[LDA] diantimony trisulfide (R3̄m), +1% biaxial strain in the (0001) plane, other dimensions held: calculated band-gap energy = 0.17 eV; vs observed: unstrained Sb2S3 (stibnite, Pnma): band gap 1.72 eV
[MACE-MPA-0 (machine-learned potential)] Bi₂CoFeO₆ (R3): average volume per atom = 13.0 Å³ per atom
[rev-vdW-DF2] CdSnS2 (P4mm) (remark: without LO-TO splitting): highest-frequency Γ mode without LO–TO splitting = 284 cm-1
[PET-OMAD-S (machine-learned potential)] SrBi (Cmcm), at 6 GPa: average volume per atom = 30.9 Å³ per atom
[PBE] ZrMoC₂ (R3̄m), at 9 GPa: electronic density of states near the Fermi level (within about 0.2 eV) = 0.318 states/eV per atom, mean Fermi velocity ⟨vF⟩ = 5.057 10⁵ m/s
[PBEsol] CaAl₂ZrO₆ (R32) (remark: doubtful: it includes the strain energy of another functional's geometry): formation energy = -3.25 eV per atom
[PET-OMat-S (machine-learned potential)] Pt₂Bi₃ (P6₃/mmc): softest optical mode frequency at q = 0 (negative if unstable) = 29.64 cm-1
[PBE0] zinc(II) carbonate (R3̄c), on the lattice of MnCO3: calculated lowest direct band-gap energy E_dir = 7.028 eV
[PBE+rVV10L] tetragonal NbRu: electronic density of states near the Fermi level (within about 0.2 eV) = 1.167 states/eV per atom, mean Fermi velocity ⟨vF⟩ = 4.638 10⁵ m/s
[PBE] Bi₅Sb₃ (R3m) (remark: without LO-TO splitting): highest-frequency Γ mode without LO–TO splitting = 126 cm-1
[PBEsol] Ba₂ZrHfO₆ (Fm3̄m), on the lattice of Ba2ZrTiO6: average nearest-neighbor distance = 2.205 Å, average of the 6 shortest interatomic distances from the Hf site = 2.032 Å
[r2SCAN] BAlN₂ (P4̄m2), -1% biaxial strain in the (001) plane (remark: doubtful): directionally averaged hole effective mass (harmonic mean) = 0.714 m_0
[r2SCAN] HfSnO4 (P21212): electron effective mass m* = 0.40 m_0
[revPBE] rock-salt stannous telluride (Fm3̄m), +2% biaxial strain in the (110) plane: total energy per atom referenced to zero strain = 6.346 meV atom⁻¹, half-trace of the in-plane stress tensor (compression negative) = 1.459 GPa
[PBEsol] FeSn2 (Fmmm), +2% uniaxial strain along [001]: average volume per atom = 18.4 Å³ per atom; vs observed: unstrained FeSn2 (I4/mcm): volume 18.92 Å³/atom (295 K, diffraction)
[PBE+D3(BJ)] Al₄TeSeS₂ (P3m1), +0.5% biaxial strain in the (0001) plane: a = 3.743 Å, unit-cell parameter c = 16.10 Å, theoretical density = 3.219 g/cm^3, average nearest-neighbor distance = 2.443 Å, shortest Al–neighbor distance in the first coordination shell = 2.368 Å, distance from Al to its farthest first-shell neighbor = 2.598 Å